Simulation summary

1. TiAl$_{3}$C$_{3}$ (P6$_{3}$/mmc, #194): G0W0 from r2SCAN τ$_{e}$ at 2 eV (G₀W₀) 2.72 fs, mean free path for inelastic scattering of 2 eV electrons at the G0W0 level 0.6 nm, mean free path for inelastic scattering of 5 eV electrons at the G0W0 level 1.1 nm, G0W0 hole lifetime at 2 eV 17.4 fs, G0W0 hole inelastic mean free path at 2 eV 6.0 nm
2. Ti$_{5}$NbC$_{3}$ (C2/m, #12): PBEsol ΔH$_{f}$ -0.67 eV per atom
3. Ca$_{2}$Au$_{6}$Ge$_{3}$ (P$\bar{6}$2m, #189): r2SCAN average volume per atom 20.7 Å³ per atom
4. rhombohedral Ca$_{3}$SiO$_{5}$(10$\bar{1}$4) slab (R3m, #160): r2SCAN (remark: perhaps lowered by a distortion) surface formation energy 1.63 J m-2
5. Sc$_{3}$CuAl$_{3}$Si$_{2}$ (P$\bar{6}$2m, #189): phonons alone in r2SCAN, at 300 K r2SCAN electron mean free path at room temperature, including any spin-orbit correction 6.7 nm, electron-phonon resistivity ρ$_{e}$-ph at room temperature 29.60 micro-ohm cm
6. Zn2VO4 (Imma): Boltzmann equation in r2SCAN+U κ$_{C}$/(κ$_{P}$ + κ$_{C}$) at room temperature (r2SCAN+U phonon BTE) 9.61 %, mean relative phonon linewidth at room temperature (BTE, r2SCAN+U) 3.62 %
7. InAl$_{3}$N$_{4}$ (Cm, #8): r2SCANh (remark: without LO-TO splitting) top zone-centre optical mode 751 1/cm
8. Na$_{3}$TeF (Pm$\bar{3}$m, #221): strained cells' stresses (r2SCAN+rVV10) longitudinal modulus C$_{L}$ as entered in AMSET 68 GPa
9. Ba4SnSb (I4mm): r2SCAN (remark: the magnetic order is undecided) total magnetic moment per atom 0.11 μ_B/atom
10. K$_{3}$Cd$_{2}$SbO$_{6}$ (C2/m, #12): r2SCAN optical dielectric constant calculated with r2SCAN 3.55
11. Fe$_{5}$Pd (Cmmm, #65): r2SCAN calculated density 8.54 g/cc, energy relative to the most stable decomposition products 24 meV/atom, cohesive energy per atom 4.59 eV per atom, DOS at the Fermi level 0.57 per eV per atom
12. YPd$_{2}$In$_{4}$ (P4/mmm, #123): r2SCAN calculated density 8.33 g/cc, energy relative to the most stable decomposition products 63 meV/atom, cohesive energy per atom 3.72 eV per atom, DOS at the Fermi level 0.32 per eV per atom
13. BaSr$_{2}$Ti$_{2}$O$_{7}$ (I4/mmm, #139): r2SCAN ΔH$_{f}$ -3.37 eV per atom
14. HgCd$_{2}$Te$_{2}$Se (I$\bar{4}$m2, #119), wavelength: 850, thickness: 600, diameter: 5, bias: 1.2, gap: G0W0, bands: hse06: G0W0 from r2SCAN, with r2SCAN's spin-orbit correction computed photodiode band gap 0.61 eV
15. La$_{4}$BiSe$_{3}$ (Pmmm, #47): r2SCAN elastic shear modulus 34 GPa, Young's modulus E 87 GPa
16. InS (P6$_{3}$/mmc, #194): r2SCAN+rVV10 ΔH$_{f}$ -0.69 eV per atom [measured: InS (Pnnm): formation enthalpy -138.1 kJ/mol (298.15 K)]
17. RuIrO$_{4}$ (Cmmm, #65): r2SCAN elastic shear modulus 108 GPa, Young's modulus E 288 GPa
18. SnC2O6 (Pa-3), temperature: 300, mass of: Sn, mass: 47.9: Boltzmann equation in PET-MAD, on a structure that the potential relaxed and DFT didn't, with Sn's mass set to 47.9 κ$_{C}$/(κ$_{P}$ + κ$_{C}$) at room temperature (MLIP-based phonon BTE, mass substitution on one element) 24.00 %, proportion of heat-carrying phonon scattering due to 4-phonon interactions at room temperature (Peierls-Boltzmann equation, machine-learning force field, one element assigned a different mass) 34.0 %, mean free path Λ$_{50}$ at which the normalized cumulative κ$_{lat}$ reaches 0.5 (BTE with an ML potential, one element's mass modified, T = 300 K) 7.4 nm, κ$_{L}$ along a at room temperature (MLIP + BTE, one element's mass changed) 2.12 W m⁻¹ K⁻¹, BTE-calculated LTC along the b axis at room temperature using a machine-learned force field with one element assigned a different mass 2.12 W m⁻¹ K⁻¹, κ$_{lat}$,c (300 K, BTE, ML potential, mass substitution on one element) 2.12 W m⁻¹ K⁻¹
19. CuBe2GaS4 (I-42m): AMSET without the carriers' screening of phonons (r2SCAN's bands fitted to HSE06's, with spin-orbit coupling) polar optical phonon (POP) fraction of intrinsic hole scattering at 600 K 97 %, p-type power factor anisotropy at 600 K (AMSET, best-axis peak over worst-axis value at the same doping) 1.6, (S²σ)_max for hole doping along the highest-PF axis (AMSET, T = 600 K) 15.5 μW/(cm K²), electrical conductivity σ computed with AMSET for 10¹⁹ cm⁻³ hole doping at 600 K 17 S/cm, hole drift mobility μ computed using AMSET at a carrier density of 10¹⁹ cm⁻³ and 600 K 11 cm² V⁻¹ s⁻¹
20. Sr$_{3}$WO$_{6}$ (P2$_{1}$/c, #14): Meep, on r2SCAN with the gap of HSE06 efficiency η of a metalens zone (λ = 365 nm) 64.9 %
21. Nb$_{4}$H$_{3}$Se$_{2}$S$_{6}$ (P6$_{3}$/mmc, #194): r2SCAN+rVV10 spin polarization P of the electric current (P < 0 for minority spin) 59 %, rms group velocity of electrons at the Fermi energy 1.57 10⁵ m/s, lowest Drude plasma frequency in any crystal direction 0.89 eV, ρ$_{0λ}$ 146.9 10⁻¹⁶ Ω m², resistivity–mean free path product along the most favorable axis 117.9 10⁻¹⁶ Ω m², ρλ along the worst axis 167.4 10⁻¹⁶ Ω m²
22. delafossite AgGaO$_{2}$ (R$\bar{3}$m, #166): Boltzmann equation in r2SCAN wave-like tunneling fraction of the lattice thermal conductivity at room temperature from the Boltzmann transport equation with r2SCAN 0.73 %, max-to-min anisotropy ratio of the phonon thermal conductivity at room temperature from r²SCAN BTE calculations 1.42, κ$_{lat}$ along the lowest-conductivity axis (T = 300 K, BTE, r²SCAN) 20.37 W m⁻¹ K⁻¹, r2SCAN BTE mode-averaged phonon linewidth normalized by frequency at room temperature 1.50 %, lattice thermal conductivity (κ$_{xx}$ + κ$_{yy}$ + κ$_{zz}$)/3 at room temperature in r2SCAN 23.2 W m⁻¹ K⁻¹
23. hexagonal NdPO$_{4}$: r2SCAN (remark: 4f levels left out) computed band gap E$_{g}$ 5.96 eV
24. CaIn$_{2}$F$_{8}$ (P2$_{1}$/c, #14), element: F: the Bethe-Salpeter equation for an X-ray absorption spectrum (on r2SCAN's bands) (remark: at one of F's 4 sites) Bethe–Salpeter F 1s photoabsorption cross section at the lowest-energy peak 1.26 Mb
25. Pr2SeS2 (P-3m1), (0001) surface: r2SCAN (remark: 4f levels left out) E$_{vac}$ − E$_{VBM}$ 6.36 eV
26. K₂HgSnTe₄ (I4̄2m, #121): r2SCAN+rVV10 elastic shear modulus 13 GPa, Young's modulus E 32 GPa
27. SrY$_{2}$O$_{4}$ (Pnma, #62): r2SCAN phonon thermal conductivity κ$_{ph}$ in the direction where it is highest, from the Boltzmann equation with r2SCAN at 600 K 3.55 W m⁻¹ K⁻¹
28. KAg2As2 (I4/mmm): r2SCAN elastic shear modulus 24 GPa, Young's modulus E 64 GPa
29. MgPdF$_{6}$ (R$\bar{3}$, #148): HSE06 computed direct band gap 4.22 eV, computed band gap including spin-orbit coupling 4.22 eV
30. GeSe (R3m), temperature: 300, grain: 20: Boltzmann equation in PET-MAD, on a structure that the potential relaxed and DFT didn't average lattice thermal conductivity at room temperature from the Boltzmann transport equation with a machine-learned potential 3.80 W m⁻¹ K⁻¹, largest principal value of the lattice thermal conductivity tensor at room temperature (machine learning interatomic potential, phonon BTE) 4.59 W m⁻¹ K⁻¹, phonon thermal conductivity κ$_{ph}$ in the direction where it is lowest, from the Boltzmann equation with an ML potential at room temperature 2.21 W m⁻¹ K⁻¹, highest-to-lowest directional ratio of lattice thermal conductivity κ$_{l}$ at room temperature obtained by solving the BTE with a machine learning potential (MLP) 2.07, average isotopically pure lattice thermal conductivity at room temperature (BTE, machine-learning potential) 3.89 W m⁻¹ K⁻¹, average phonon linewidth-to-frequency ratio at room temperature from the Boltzmann transport equation with a machine-learned interatomic potential 2.40 % [measured: GeSe (Pnma): thermal conductivity 1.57 W/(m K) (polycrystal, 94% dense, 300 K, laser flash)]
31. CaGa2O4 (Fd-3m): r2SCAN+U ΔH$_{f}$ -2.45 eV per atom
32. ErCrTeO$_{6}$ (P$\bar{3}$1c, #163): r2SCAN+U (remark: 4f moments left out) largest local moment 2.43 μ_B, saturation magnetisation μ_0M_s 0.00 T, energy gain of the FM state over the most stable alternative spin configuration -6 meV per magnetic atom